Computed values

[mBEEF] LaInTe2 (R3m, no. 160): directional harmonic mean hole mass ⟨1/m_h*⟩⁻¹ = 0.311 m_0
[PBEsol] cubic perovskite CsMgCl3 (Pm-3m): maximum zone-centre vibrational frequency of the computational cell = 277.0 cm⁻¹
[PBEsol] SiGe (Cm, no. 8): lowest ω_opt(Γ) (< 0 if imaginary) = 87.67 cm⁻¹, orientation-averaged phonon thermal conductivity at 300 K = 38.46 W/mK, directionally averaged lattice thermal conductivity at 300 K without isotope scattering = 43.39 W/mK
[PBEsol] CeAu2In (Fm-3m): net magnetic moment μ = 0.12 Bohr magnetons per atom
[r2SCAN] CsAgH3 (I4/mmm, no. 139): conduction-band effective mass = 1.01 m_0
[r2SCAN] Zr4AuZn3 (P4/mmm): theoretical band-gap energy = 0.00 eV
[r2SCAN] CuAu-ordered CuInS2, (001)-plane biaxial strain: -1% (remark: without LO-TO splitting): highest optical phonon frequency at Γ = 310 cm⁻¹; vs lab value: unstrained CuInS2 (I-42d): highest zone-centre phonon = 328 cm⁻¹ (infrared spectroscopy)
[r²SCAN+D3(BJ)-ATM+SOC] MgCd3Hg2S6 (P3m1, no. 156): conduction-band effective mass = 0.13 m_0
[r2SCAN] Cs3KRb2Au3Br3 (Cm, no. 8), with the lattice vectors of Cs3KRb2Au3Cl3: average nearest-neighbor distance = 3.366 angstrom, average distance from the Br site to its 6 nearest neighbors = 3.453 angstrom
[r²SCAN+SOC] BaPtTlSn2 (Imm2, no. 44) (remark: doubtful: it includes the strain energy of another functional's geometry): E_f = -0.62 eV atom⁻¹
[r2SCAN] MoPAs (Cmc21, no. 36), (001)-plane biaxial strain: -2.25%: longest P bond length in the first coordination shell = 2.483 angstrom, out-of-plane strain ε_⊥ for the (001) orientation = 1.634 %
[rMS-RPBEl] wulfenite (PbMoO4) (I41/a), at 12 GPa: theoretical direct band gap = 2.303 eV
[HISS+SOC] WGeSi (Cmmm, no. 65): electronic density of states near the Fermi level (within about 0.2 eV) = 0.059 states/eV per atom
[RS-DDH+SOC] BiSBr (P3m1, no. 156): theoretical band-gap energy = 1.71 eV; vs lab value: BiSBr (Pnma): optical gap = 1.96 eV (optical absorption)
[r2SCAN] In3GaAl2N6 (P3m1, no. 156), (0001)-plane biaxial strain: -1.2% (remark: without LO-TO splitting): highest optical phonon frequency at Γ = 816 cm⁻¹
[PBEsol] Rb2TeO4 (I-42m, no. 121): elastic stiffness constant C33 = 16.22 GPa, elastic stiffness constant C44 = 2.26 GPa, Poisson's ratio from the Hill-averaged bulk and shear moduli = 0.414, polycrystalline longitudinal sound velocity = 2.628 km s⁻¹, v_t (polycrystal) = 1.008 km s⁻¹, Debye temperature from elastic constants = 110.5 K
[OFR2] La6AlInC2 (Fm-3m, no. 225) (remark: doubtful: the cell and its end members may not have kept one structure): ΔE_mix vs. Pm-3m La3AlC and Pm-3m La3InC = 0.406 meV per atom
[PBEsol] Ru5Al2 (R-3m, no. 166): theoretical band-gap energy = 0.00 eV
[r²SCAN+rVV10] HfTiS2Se2 (C2/m, no. 12) (remark: doubtful): lowest ω_opt(Γ) (< 0 if imaginary) = -60.34 cm⁻¹
[PBEsol] NiSn (P63/mmc), -0.75% uniaxial strain along [0001] (remark: without LO-TO splitting): highest optical phonon frequency at Γ = 270 cm⁻¹
[PBEsol] K2Mg2SbP (P4mm, no. 99), superlattice period 1 + 1 (remark: doubtful): static dielectric constant κ = 12.5
[PBEsol] LaPbSbO6 (P312, no. 149), at 10 gigapascals: lowest ω_opt(Γ) (< 0 if imaginary) = 49.97 cm⁻¹, mean electronic dielectric constant ε_∞ = 4.440, long-wavelength index of refraction (isotropic average) = 2.107, birefringence (n_e − n_o) = -0.146
[r2SCAN] rock-salt SnTe (Fm-3m, no. 225) (remark: doubtful: the gap is so narrow that the bands may be crossed or inverted): theoretical band-gap energy = 0.13 eV; vs lab value: band gap = 0.18 eV (NaCl type, 300 K)
[PBEsol] Al2TaNbO8 (Immm, no. 71): mean electronic dielectric constant ε_∞ = 4.918, long-wavelength index of refraction (isotropic average) = 2.218